Calculated properties

compound & symmetry & system & theory & remark & result & measured \\
\hline
LuPt$_3$Ge & P4mm, tetragonal & - & MACE-MPA-0 (machine-learned potential) & - & bulk modulus B 73 GPa & - \\
SnBi$_4$S$_7$ & Cm, monoclinic & -3% uniaxial strain along [100] & TASK & - & computed bandgap 1.05 eV & - \\
CrCo$_2$ & Cmcm, orthorhombic & - & r2SCAN-L & - & density of electronic states g(E) within roughly 0.2 eV on either side of the Fermi level 1.145 states/eV per atom & - \\
Ni$_7$Ag$_2$ & P$\bar{6}$2m, hexagonal & - & DFT (PBEsol) & - & elastic stiffness constant C$_{13}$ 105.0 GPa; elastic stiffness constant C$_{33}$ 320.3 GPa; elastic stiffness constant C$_{44}$ 17.17 GPa; largest local spin magnetic moment μ$_{spin}$ 0.771 μB; Poisson's ratio (Voigt–Reuss–Hill average) 0.445 & - \\
WMn2Al & P4/mmm & - & DFT (PBEsol) & doubtful & spin polarization P close to the Fermi level -52.68 %; MAE (positive for easy axis) -0.058 meV atom⁻¹; magnetocrystalline anisotropy constant K (K > 0 for an easy axis) -0.741 MJ/m³ & - \\
LaIr$_2$Sn$_2$ & I4/mmm, tetragonal & - & hybrid DFT (HSE06) & - & elastic stiffness constant C$_{33}$ 201.7 GPa; elastic stiffness constant C$_{44}$ 67.15 GPa; Poisson's ratio (Voigt–Reuss–Hill average) 0.283; longitudinal wave velocity of the polycrystalline aggregate 4.282 km s⁻¹; shear sound speed (polycrystalline) 2.356 km s⁻¹; Debye characteristic temperature from elastic data 279.7 K & - \\
Cs$_2$AuI$_3$Br$_2$ & P$\bar{1}$, triclinic & - & DFT (r2SCAN) & doubtful & hole effective mass (harmonic mean over directions) 0.103 mₑ & - \\
MnS$_2$ & P$\bar{3}$m1, trigonal & - & rev-vdW-DF2 & - & magnetic moment 0.94 μB/atom & - \\
Nb$_2$Ru$_7$Co & P3m1, trigonal & - & HSEsol & doubtful & atomic volume 13.8 A^3/atom & - \\
ordered GeZr$_{0.5}$Ti$_{0.5}$O$_3$ & Pm, monoclinic & - & DFT (PBEsol) & - & hole effective mass (harmonic mean over directions) 1.435 mₑ & - \\
GaSH & P1, triclinic & - & rev-vdW-DF2 & - & unit-cell parameter a 3.597 Å; b lattice parameter 3.597 Å; lattice parameter c 10.30 Å; crystallographic density D$_x$ 2.956 g/cm^3; mean nearest-neighbour distance 1.816 Å & - \\
LaMn$_2$SiN & Cmcm, orthorhombic & - & hybrid DFT (HSE06) & - & computed bandgap 0.15 eV & - \\
Ga3AlTeSe3 & P3m1 & - & rev-vdW-DF2 & - & E$_f$ -0.51 eV per atom & - \\
Cu$_3$Ni & P6$_3$/mmc, hexagonal & - & MS-PBEl & - & E$_f$ 0.04 eV per atom & - \\
CsK$_2$Ag$_3$C$_6$ & C2/m, monoclinic & - & DFT (PBEsol) & - & E$_f$ 0.44 eV per atom & - \\
ordered MgHf$_{0.5}$Zr$_{0.5}$N$_2$ & P2/m, monoclinic & -1% biaxial strain in the (001) plane & hybrid DFT (HSE06) & - & atomic volume 11.1 A^3/atom & - \\
U$_2$Ni$_3$Al & P6$_3$/mmc, hexagonal & - & SevenNet-0 (machine-learned potential) & - & lowest optical phonon frequency at Γ (imaginary shown as negative) -57.75 1/cm & - \\
Ag2InSbSe4 & Aem2 & - & hybrid DFT (HSE06) & - & E$_f$ -0.33 eV per atom & - \\
TaP & P-6m2 & - & PET-OMat-S (machine-learned potential) & - & E$_f$ -0.92 eV per atom & - \\
β-MnO2 & P42/mnm & - & hybrid DFT (HSE06) & - & computed direct band gap 1.770 eV; largest local spin magnetic moment μ$_{spin}$ 2.540 μB & band gap = 0.25 eV (pyrolusite), ordered moment = 2.34 μB (for Mn) \\
Zr2Ru3Ni & R-3m & - & r2SCAN+rVV10 & - & density of electronic states g(E) within roughly 0.2 eV on either side of the Fermi level 1.052 states/eV per atom & - \\
IrCoAl$_2$ & P4/mmm, tetragonal & +1% biaxial strain in the (001) plane & DFT (PBEsol) & - & atomic volume 12.5 A^3/atom & - \\
AgIn4AlSe8 & P-42m & - & DFT (PBEsol) & - & arithmetic mean of the Voigt and Reuss shear moduli 15.33 GPa; Hill Young's modulus E$_H$ 39.29 GPa; elastic stiffness constant C$_{11}$ 46.65 GPa; elastic stiffness constant C$_{12}$ 27.31 GPa; elastic stiffness constant C$_{13}$ 22.21 GPa & - \\
Zr$_3$Ti$_3$CoSeS & P$\bar{6}$, hexagonal & - & MACE-MPA-0 (machine-learned potential) & - & atomic volume 16.8 A^3/atom & - \\
Co$_2$Ni$_2$PtAl$_5$ & P2/m, monoclinic & - & DFT (LDA) & - & density of electronic states g(E) within roughly 0.2 eV on either side of the Fermi level 0.551 states/eV per atom & - \\
SrCoGaO$_6$ & P$\bar{3}$1m, trigonal & - & PET-OMat-S (machine-learned potential) & - & shear sound speed (polycrystalline) 2.091 km s⁻¹; Debye characteristic temperature from elastic data 296.7 K & - \\
Ga2Al5As4Sb3 & R3m & - & hybrid DFT (HSE06) & - & computed bandgap 0.52 eV & - \\
SnHg$_3$S$_4$ & P$\bar{4}$3m, cubic & - & PET-OMAD-S+D3(BJ) (machine-learned potential) & - & atomic volume 26.3 A^3/atom & - \\
ZrMoCN & P3m1, trigonal & - & DFT (PBEsol) & - & E$_f$ -0.49 eV per atom & - \\
Ir$_2$CoPdSi$_2$ & P3m1, trigonal & - & DFT (r2SCAN) & - & atomic volume 13.2 A^3/atom & - \\
Ta2W2S7Te & P3m1 & - & DFT (LDA) & doubtful: it includes the strain energy of another functional's geometry & E$_f$ -0.99 eV per atom & - \\
Al2ClBr5 & Pm & - & rev-vdW-DF2 & - & computed direct band gap 3.697 eV & - \\